compound; symmetry; system; measured; method; remark; result
GeSi₃C₄; P3m1; under uniaxial strain of +1.5% in the [0001] direction, other dimensions fixed; -; PBEsol; -; "directional harmonic mean hole mass ⟨1/m_h*⟩⁻¹ 0.570 m0; strain energy per atom 3.699 meV per atom; uniaxial normal stress (compression negative) 7.557 GPa"
LiAs (lithium monoarsenide); P4/mmm; -; LiAs (P21/c): volume = 18.01 Å³/atom (diffraction); revPBE; -; volume 17.1 A^3/atom
KSrCO₃F; P6̄m2; uniaxial strain ∥ [0001]: +4.5%; unstrained KSrCO3F (P-6m2): a = 5.26, c = 4.696 Å; PBEsol; -; "lattice parameter a 5.206 Å; c 4.906 Å; D_calc 2.966 g/cm^3; mean nearest-neighbour distance 1.870 Å; shortest Sr–neighbor distance in the first coordination shell 2.453 Å; longest Sr–neighbour distance in the first coordination sphere 2.611 Å"
MgHgF₄; Cmmm; ε_biax = +1.6% in the (100) plane, all other strains zero; -; HSE06@PBE; -; calculated E_g 4.01 eV
Sn₂SSe₃; P6̄m2; -; -; r2SCAN+D3(BJ); -; volume 24.5 A^3/atom
3R-MoSSe; R3m; -; -; HSE06@PBE; -; calculated smallest valence-to-conduction band gap at the same k-point 2.140 eV
SrSe₂; I4/mmm; -; -; PBE+D3(BJ); -; volume 28.5 A^3/atom
WMoN₂; Imm2; uniaxial strain ∥ [100]: -0.5%; -; r2SCAN; -; "longest Mo–neighbour distance in the first coordination sphere 2.208 Å; strain averaged over the two transverse directions 0.107 %"
HfZr3Ti2N6; Amm2; -3% biaxial strain in the (001) plane; -; PBE; -; volume 10.9 A^3/atom
Zn4HfSiO8; I-4; -; -; HSE06@PBE; -; calculated E_g 4.28 eV
VOS; Pmn2₁; -; -; MACE-MPA-0 (machine-learned potential); doubtful: it relaxed to a cell whose proportions differ from the given one's by over 8%; "Hill shear modulus 37.75 GPa; Hill-averaged Young's modulus 96.31 GPa"
Pt₆HgSn; R3̄m; -; -; SevenNet-l3i5 (machine-learned potential); -; lowest q = 0 optical phonon frequency ν_opt (minus sign if imaginary) 38.32 cm-1